According to DFT (r2SCAN), CsAu(IO$_3$)$_4$ [C2, no. 5] has a cell volume per atom of 17.6 Å3/atom. Experimentally, it has a volume of 17.16 Å³/atom (293 K, diffraction).